Computed values

Within GGA-PBEsol, a (111)-cut slab of NiAs$_{2}$ (thickness ~10 Å, P replacing the outermost As atoms) (remark: doubtful) is found to have a work function of 5.08 eV.

Within GGA-PBE, the point defect V$_{Al}^{0}$ (site 1 of 4) in tetragonal Au$_{4}$Al$_{5}$Zn$_{3}$ [P$\bar{4}$2m, No. 111] (24-site supercell) is found to have a mean outward shift of the defect site's first shell of neighbours of 0.051 Å and a largest shift of a host atom of 0.051 Å.

The point defect Bi$_{Se}$ (site 2 of 3) in trigonal TaWSSe$_{3}$ [P3m1, No. 156] (1-in-12 replacement) was studied in LDA, where its density of states within about 0.4 eV of the Fermi level equals 0.285 states/eV per atom.

beta-Y2Si2O7 [C2/m] was studied in GGA-PBEsol, where its lattice constant a equals 6.859 Å, its lattice constant b equals 8.961 Å, its lattice constant c equals 4.748 Å and its β of the conventional cell equals 101.8 °. When it is measured, a = 6.873, b = 8.97, c = 4.718 Å (298 K, on the paper's own axes).

A (11$\bar{2}$0) slab of trigonal Cu$_{2}$InScO$_{4}$ [P$\bar{3}$m1, No. 164] (slab thickness = 4.9 Å) was studied in r²SCAN+D3(BJ), where its electron affinity equals 3.61 eV.

Within CHGNet 0.3.0 (machine-learned potential), a (11$\bar{2}$0) slab of ilmenite-type MgSnO$_{3}$ (slab thickness = 8.0 Å) is found to have a surface energy of 1.15 J/m².

Within GGA-PBEsol, monoclinic Cu$_{2}$CdSnO$_{4}$ [C2/m, No. 12] is found to have a bulk modulus of 122 GPa.

Within PBE+D4, a (0 1 0) slab of monoclinic NaOH [P2$_{1}$/m, No. 11] (slab thickness = 15.2 Å) (remark: doubtful: it includes the strain energy of another functional's geometry) is found to have a surface energy of 0.47 J/m².